| formula | symmetry | system | functional | remark | result | experiment |
|---|---|---|---|---|---|---|
| NbMo | Cmmm | - | GGA-PBEsol | - | E_f -0.08 eV per atom | - |
| K2AgF4 | I4/mmm | -0.75% biaxial strain parallel to (110) | PET-MAD-S 1.6 (machine-learned potential) | - | volume 17.4 Å³/atom | unstrained K2AgF4 (Cmce): volume 17.95 Å³/atom (200 K, diffraction) |
| ZrTiIr4 | F-43m | - | PET-OMAD-S (machine-learned potential) | without LO-TO splitting | highest phonon wavenumber at q = 0 (without LO–TO splitting) 280 1/cm | - |
| Ba2TiSnO6 | P4/mmm | +1% biaxial strain parallel to (110) | SCAN | - | hole effective mass (harmonic mean over directions) 1.198 mₑ | - |
| MgCd2Se3 | I-4m2 | - | LDA | - | volume 26.4 Å³/atom | - |
| Fe7Co | P2/m | uniaxial strain ε = -3% along [010] | r²SCAN | - | near-Fermi-level density of states (DOS, window half-width ≈ 0.2 eV) 0.523 states/eV per atom; spin polarisation near the Fermi level -46.08 %; maximum local spin moment 2.648 Bohr magnetons | - |
| In2GaAlO6 | Cm | -2% biaxial strain parallel to (001) | LDA | - | calculated Eg 1.81 eV | - |
| TaNb5C6 | P-6 | - | r²SCAN | - | volume 12.2 Å³/atom | - |
| IrCo | R-3m | - | SevenNet-l3i5 (machine-learned potential) | not the ground state | volume 12.7 Å³/atom | - |
| PbZnTe2 | R-3m | - | RPBE | - | near-Fermi-level density of states (DOS, window half-width ≈ 0.2 eV) 0.143 states/eV per atom | - |
| AlNiZn | Imma | pressure: 3 GPa | PET-OMat-S (machine-learned potential) | - | volume 13.1 Å³/atom | - |
| FeNi3B4 | Pm | [010], [001] shear strain component = +1.8% | GGA-PBE | doubtful: it includes the strain energy of another functional's geometry | ΔE vs. the undeformed cell 1.358 meV per atom | - |
| W2Mo2S7Se | P3m1 | at 1 GPa | LDA | - | calculated Eg (direct) 1.109 eV | - |
| Cs2Ge2Cl3Br3 | Cm | - | r²SCAN+D3(BJ) | - | me* 0.15 mₑ | - |
| ZrHfO4 | P-4m2 | at 12 GPa | GGA-PBE | - | hole effective mass (harmonic mean over directions) 1.136 mₑ | - |
| Ge3Si3N8 | C2 | -1.6% biaxial strain parallel to (001) | GGA-PBEsol | - | distance from nitrogen to the furthest atom in its first coordination sphere 1.860 Å; strain perpendicular to the (001) plane 0.954 % | - |